DFT results

DFT-r2SCAN run on LaCu2Ni3 in P6/mmm, hexagonal finished: lowest optical phonon at the zone centre (negative if imaginary) = 50.70 cm⁻¹
WC run on half-Heusler TiPtGe (remark: without LO-TO splitting) finished: highest zone-center phonon = 236 cm⁻¹
DFT-r2SCAN run on ZrHgTe2 in R-3m finished: volume = 33 Å³ per atom
PET-OMat-S (machine-learned potential) run on chalcopyrite cadmium germanium phosphide in I-42d, tetragonal (remark: without LO-TO splitting) finished: highest zone-center phonon = 364 cm⁻¹
PET-OMat-S (machine-learned potential) run on PdSnSb in F-43m, cubic finished: shear modulus (Hill average) = 7.80 GPa, Young's modulus (Hill average) = 22.68 GPa, elastic constant C11 = 103.1 GPa, elastic constant C12 = 72.11 GPa, elastic constant C44 = 4.73 GPa, Poisson's ratio (Hill average) = 0.454
DFT-r2SCAN run on Sr2Si3Al5 in P-4m2 finished: formation energy = -0.2 eV per atom
DFT-PBEsol run on Ag2CoAl3 in P4/mmm, tetragonal (remark: without LO-TO splitting) finished: highest zone-center phonon = 362 cm⁻¹
PET-OMat-S+D3(BJ) (machine-learned potential) run on Nb2AsP in Pc, monoclinic finished: bulk modulus = 186 GPa
DFT-r2SCAN run on CaHfGeO5 in C2/c, monoclinic, biaxially strained by +3% in the (001) plane, cell otherwise fixed finished: static dielectric constant = 19
PET-MAD-S 1.6 (machine-learned potential) run on ZnSnP2 in P-4m2 finished: volume = 23 Å³ per atom
DFT-r2SCAN run on Al6N5P in P31m finished: electron effective mass = 0.31 electron masses
DFT-PBEsol run on TaMo2CrO6 in R3, rhombohedral (remark: doubtful) finished: lowest optical phonon at the zone centre (negative if imaginary) = 172.9 cm⁻¹
optB88-vdW run on InGaAl2Sb2As2 in Cm finished: calculated band gap = 0.3 eV
DFT-r2SCAN run on Ba2Cd2P2O in I4/mmm, tetragonal (remark: without LO-TO splitting) finished: highest zone-center phonon = 360 cm⁻¹
DFT-HSE06 run on SrLu2S2H4 in I4/mmm, tetragonal finished: calculated band gap = 1.2 eV
PET-OMat-S+D3(BJ) (machine-learned potential) run on AgMn2GaSe4 in I-42m, tetragonal (remark: not the ground state) finished: elastic constant C44 = 19.87 GPa, Poisson's ratio (Hill average) = 0.386, longitudinal speed of sound in a polycrystal = 3.824 km/s, transverse speed of sound in a polycrystal = 1.648 km/s, elastic Debye temperature = 191.0 K
SevenNet-0 (machine-learned potential) run on ZrTi3O2S2 in P3m1, trigonal (remark: doubtful: it relaxed to a cell whose proportions differ from the given one's by over 8%) finished: volume = 13 Å³ per atom
DFT-HSE06 run on SrCaO2 in P4/mmm, tetragonal, constrained to the CaCdO2 lattice (remark: without LO-TO splitting) finished: highest zone-center phonon = 467 cm⁻¹
DFT-PBEsol run on PtAg3 in Pm-3m, cubic, +2% [001] uniaxial strain (remark: without LO-TO splitting) finished: highest zone-center phonon = 188 cm⁻¹
DFT-HSE06 run on Sc3SeP2 in Immm (remark: without LO-TO splitting) finished: highest zone-center phonon = 341 cm⁻¹
DFT-PBEsol run on ScZrIn in I4mm, tetragonal finished: lowest optical phonon at the zone centre (negative if imaginary) = 130.4 cm⁻¹, resistivity from phonons at 300 K (in the basal plane) = 21.82 μΩ cm, resistivity from phonons at 300 K (along c) = 60.97 μΩ cm, electron-phonon coupling constant λ = 0.308, electrons' mean free path at 300 K = 5.910 nm
DFT-PBEsol run on NaAsSe2 in R-3m, rhombohedral finished: lattice constant a = 3.880 Å, lattice constant c = 20.83 Å, density = 4.694 g/cm³, mean distance to the nearest neighbour = 2.768 Å
PBEsol+DMFT run on TaNb3Se2 in P4mm, tetragonal finished: largest lasting moment of a d shell in the paramagnet = 0.117 μB, largest instantaneous moment of a d shell = 1.725 μB, mass enhancement of the quasiparticles = 1.094
DFT-r2SCAN run on PtPd6Au in Fm-3m finished: density of states within about 0.2 eV of the Fermi level = 1.553 states/eV per atom
DFT-r2SCAN run on tin carbide in P63mc, hexagonal finished: volume = 16 Å³ per atom
BEEF-vdW run on KYIn2I5Cl in P1 finished: energy of mixing from KYIn2Cl6 and KYIn2I6 in the R3 structure = 1.610 meV/atom
HISS run on Ca3GeO in Imma, orthorhombic finished: calculated band gap = 0.8 eV; vs expt.: optical gap = 0.8 eV (from a Tauc plot for a direct gap, at room temperature, by diffuse reflectance, on a pressed powder)
DFT-HSE06 run on Rb4OSe in P4/mmm finished: calculated smallest direct gap = 2.298 eV
DFT-HSE06 run on P2Te5 in Fdd2, orthorhombic finished: calculated band gap = 1.0 eV
HSEsol run on ZrTiNb2N4 in Pmmm, orthorhombic finished: calculated band gap = 0.0 eV
DFT (LDA) run on Ca3ZnAl3In2 in P-62m (remark: doubtful: it includes the strain energy of another functional's geometry) finished: formation energy = -0.4 eV per atom
DFT-r2SCAN run on SnGe in P3m1, trigonal, +1.5% isotropic strain within the (11-20) plane finished: volume = 29 Å³ per atom